Simulation summary

compound; symmetry; experimental value; functional; remark; result
La4Ti2ReO12; #148; -; r²SCAN+U; -; "largest atom-resolved magnetic moment 1.33 μ_B; volume magnetization μ0M 0.00 T; ferromagnetic stabilization energy relative to the lowest competing magnetic order -24 meV per magnetic atom"
Co2B6O9F3(NO3); #143; -; r²SCAN+U+rVV10; the magnetic order is undecided; "largest atom-resolved magnetic moment 2.65 μ_B; volume magnetization μ0M 0.29 T; ferromagnetic stabilization energy relative to the lowest competing magnetic order 0.0 meV per magnetic atom"
KFeO2; #122; KFeO2 (Pbca): ordered moment 3.91 μB (for Fe, neutron powder diffraction); HSE06; -; "largest atom-resolved magnetic moment 3.72 μ_B; volume magnetization μ0M 0.00 T; ferromagnetic stabilization energy relative to the lowest competing magnetic order -305 meV per magnetic atom"
TiCrMnC; P4/nmm; -; PBEsol; the magnetic order is undecided; "largest atom-resolved magnetic moment 1.33 μ_B; volume magnetization μ0M 0.00 T; magnitude of the spin polarisation of the Fermi-level density of states 0.00 %"
RbCuCoO2; #4; -; r²SCAN+U; -; "largest atom-resolved magnetic moment 2.48 μ_B; volume magnetization μ0M 0.00 T; ferromagnetic stabilization energy relative to the lowest competing magnetic order -51 meV per magnetic atom"
Na2FeO3; Cc; -; r²SCAN+U; -; "largest atom-resolved magnetic moment 3.12 μ_B; volume magnetization μ0M 0.00 T; ferromagnetic stabilization energy relative to the lowest competing magnetic order -8 meV per magnetic atom"
Mn2F5; #2; -; r²SCAN+U; -; "largest atom-resolved magnetic moment 4.11 μ_B; volume magnetization μ0M 0.00 T"
MnVSe3F; #166; -; r²SCAN+rVV10; the magnetic order is undecided; "largest atom-resolved magnetic moment 4.28 μ_B; volume magnetization μ0M 0.53 T; magnitude of the spin polarisation of the Fermi-level density of states 80 %; ferromagnetic stabilization energy relative to the lowest competing magnetic order 0.0 meV per magnetic atom"
Y6RhO12; #148; -; r2SCAN; -; "largest atom-resolved magnetic moment 1.31 μ_B; volume magnetization μ0M 0.00 T; ferromagnetic stabilization energy relative to the lowest competing magnetic order -1 meV per magnetic atom"
CuInO(AsO4); #62; -; r²SCAN+rVV10; -; "largest atom-resolved magnetic moment 0.66 μ_B; volume magnetization μ0M 0.00 T; ferromagnetic stabilization energy relative to the lowest competing magnetic order -7 meV per magnetic atom"
PdTiO3; #148; -; r²SCAN+U; -; "largest atom-resolved magnetic moment 1.24 μ_B; volume magnetization μ0M 0.00 T; ferromagnetic stabilization energy relative to the lowest competing magnetic order -20 meV per magnetic atom"
Sc2Mg3Co3; P-3m1; -; r2SCAN; the magnetic order is undecided; "largest atom-resolved magnetic moment 1.77 μ_B; volume magnetization μ0M 0.27 T; magnitude of the spin polarisation of the Fermi-level density of states 30 %; ferromagnetic stabilization energy relative to the lowest competing magnetic order 0.0 meV per magnetic atom"